First-principles data

tetragonal CaHo2Zn3 (111) in P4/mmm; r²SCAN; work function Φ: 3.25 eV
rhombohedral La3Pt4 in R-3; PBEsol; resistivity ρ at 300 K: 71.4 μΩ cm
calcite-type GaBO3; HSE06; κ_lat (a axis, 300 K, HSE06 BTE): 15.52 W/(m K); lattice thermal conductivity along the b axis at 300 K from the Boltzmann transport equation with HSE06: 15.52 W/(m K); c-axis κ_l at T = 300 K obtained by solving the BTE at the HSE06 level: 15.89 W/(m K); thermal-conductivity-weighted median phonon mean free path at 300 K from HSE06 BTE calculations: 35.4 nm; mean phonon thermal conductivity κ_ph at 300 K for isotopically pure material (Boltzmann transport, HSE06): 15.94 W/(m K); fractional four-phonon scattering rate Γ_4/Γ_tot of heat-carrying phonons at 300 K from the HSE06 Boltzmann transport equation (BTE): 3.0 %
alpha-Li3AlH6; r2SCAN+rVV10; volume per atom: 8.6 Å^3/atom [experiment: volume = 8.94 Å³/atom (diffraction)]
Sr2Au5Zn5 in Cmmm, (011) surface; r²SCAN; work function Φ: 3.84 eV
orthorhombic AgHgAsO4 (111) in Cmcm; r²SCAN; IP: 6.37 eV
tetragonal Ag2CdO4 (001) in I4_1/amd; r²SCAN; IP: 6.72 eV
thiospinel CuIr2S4 (100); r2SCAN+rVV10; surface energy per unit area: 1.14 J m⁻²
cubic Sr4Al6O12Se (111) in I-43m; r2SCAN+rVV10 (remark: may be polar); surface energy per unit area: 1.47 J m⁻²
Fe3Co4Ge in R-3m, (01-15) surface; r²SCAN; surface energy per unit area: 2.41 J m⁻²
orthorhombic SrSc2O4 (100) in Pnma; r²SCAN; IP: 3.51 eV
monoclinic Ta3Se2S4 in C2/m; r2SCAN+rVV10; calculated band gap E_g: 0.00 eV
Cu2InAlSe4 in I-4; r2SCAN, quasi-harmonic to first order; average linear CTE at 300 K (r2SCAN): 9.1 ppm/°C; average linear thermal expansion coefficient from 300 to 1000 K calculated with r2SCAN: 9.6 ppm/°C; thermodynamic Gruneisen parameter γ_th at T = 300 K from the r2SCAN meta-GGA: 1.05; r2SCAN thermal pressure coefficient at 300 K: 1.77 MPa/K; coefficient of thermal expansion α_a in the a direction at 300 K calculated with r2SCAN: 9.8 ppm/°C; axial thermal expansivity along b at T = 300 K from r²SCAN: 9.8 ppm/°C
monoclinic AgCuSe3 in C2/c; r²SCAN; volume per atom: 22.6 Å^3/atom
tetragonal ordered Mg0.4Cd0.2Zn0.4S in I-4m2; r2SCAN+rVV10; highest principal lattice thermal conductivity (LTC) at 300 K from an r2SCAN phonon BTE calculation: 10.67 W/(m K); gain in phonon thermal conductivity at 300 K on removing isotope scattering (r2SCAN with a dispersion correction): 3.36 %
tetragonal MgZrBi in P4/nmm; r²SCAN; K_0: 69 GPa
rhombohedral Hf4CN3 in R-3m; time-dependent r2SCAN; main EELS peak energy (TDDFT): 23.1 eV
monoclinic Na2Er(CO3)(PO4) in P2_1/m; PBE0 (remark: 4f moments left out); net magnetic moment μ: 0.00 μB/atom
orthorhombic Hf5Sn2 in Cmcm; r2SCAN, for the best-conducting or the mean polarisation (remark: above a zero of ε1 at 1.30 eV that is too damped to count); energy ħω_pl of the lowest plasma resonance (highest-conductivity or mean polarisation): 16.32 eV
hexagonal Au4InSb3 in P-6m2; r2SCAN+rVV10; redness minus yellowness (a* − b*): -4.5
In5Bi3 in I4/mcm, no spin; r2SCAN+rVV10; ΔE_f: 0.02 eV/atom
cubic Hf3N4 in I-43d; r2SCAN+rVV10; density ρ: 13.15 g/cm^3; E_hull (compound itself excluded from the hull): 63 meV/atom; cohesive energy of the solid: 7.49 eV/atom [experiment: density = 13.06 g/cm³ (cubic (c-Hf3N4))]
YCu3Cr4O12 in Im-3; r²SCAN; energy of the first peak relative to the first inflection point: 2.3 eV
orthorhombic V5GaC2 in Immm; r²SCAN; modulus of rigidity: 114 GPa; Young's modulus (Y): 294 GPa